{"compound": "cubic BAs", "space_group": "F-43m", "system": "at 2.5 GPa", "expt.": "BAs (F-43m) at ambient pressure: volume 13.63 Å³/atom (diffraction)", "method": "GGA-PBE", "mean atomic volume [Å³/atom]": 14}
{"compound": "Mg2SnSSe2", "space_group": "I4mm", "method": "GGA-PBEsol", "mean atomic volume [Å³/atom]": 22}
{"compound": "CaMg₃S₄", "space_group": "No. 221", "method": "PET-OMAD-S (machine-learned potential)", "mean atomic volume [Å³/atom]": 19}
{"compound": "CaC2-type LaC₂", "system": "at a pressure of 8 GPa", "expt.": "LaC2 (I4/mmm) at ambient pressure: volume 16.95 Å³/atom (diffraction)", "method": "GGA-PBEsol", "mean atomic volume [Å³/atom]": 15}
{"compound": "hcp Cd", "system": "at a pressure of 1 GPa", "expt.": "Cd (P63/mmc) at ambient pressure: volume 21.59 Å³/atom (diffraction)", "method": "PBE+D4", "mean atomic volume [Å³/atom]": 21}
{"compound": "Ag3Cu3Sn2", "space_group": "P-6m2", "method": "AM05", "mean atomic volume [Å³/atom]": 16}
{"compound": "ZrTaB₂", "space_group": "No. 123", "method": "MACE-MPA-0 (machine-learned potential)", "mean atomic volume [Å³/atom]": 13}
{"compound": "hcp Hf", "space_group": "No. 194", "system": "-2% isotropic strain within the (0001) plane", "expt.": "unstrained Hf (P63/mmc): volume 22.35 Å³/atom (diffraction)", "method": "GGA-PBEsol", "mean atomic volume [Å³/atom]": 21}